B6N5P (P-62m)
functional: rev-vdW-DF2
volume per atom: 10.0 A^3/atom

LaYGa2O6 (R32), -1% uniaxial strain along [0001]
functional: PET-OMat-S (machine-learned potential)
volume per atom: 11.7 A^3/atom

AlIn2P2As (I-4m2)
functional: PET-OMAD-S (machine-learned potential)
volume per atom: 24.5 A^3/atom

Sn2HfSiO8 (Pmmm)
functional: r2SCAN
volume per atom: 11.2 A^3/atom

zinc-blende gallium nitride, uniaxial strain ε = +1.5% along [001]
functional: Tersoff (force field)
volume per atom: 11.4 A^3/atom
measured: unstrained GaN (P63mc): volume = 11.52 Å³/atom (diffraction)

2H-WSe2 (P63/mmc)
functional: CHGNet 0.3.0+D3(BJ) (machine-learned potential)
volume per atom: 20.0 A^3/atom
measured: volume = 20.15 Å³/atom (diffraction)

AlInP2 (P-4m2), biaxial ε_∥ = +1.6%, (001) plane
functional: PW91
volume per atom: 24.1 A^3/atom

CuAgLiS2 (C2/m)
functional: SevenNet-0 (machine-learned potential)
volume per atom: 19.6 A^3/atom

CrHfCSi (R3m)
functional: PET-OMat-S (machine-learned potential)
volume per atom: 13.3 A^3/atom

GaBP2 (P3m1)
functional: PBEsol
volume per atom: 15.6 A^3/atom

Na6AsPO8 (P23), at 2.5 GPa
functional: PET-OMat-S (machine-learned potential)
volume per atom: 13.3 A^3/atom

NiMo2 (Fm-3m)
functional: PET-OMat-S (machine-learned potential)
volume per atom: 15.8 A^3/atom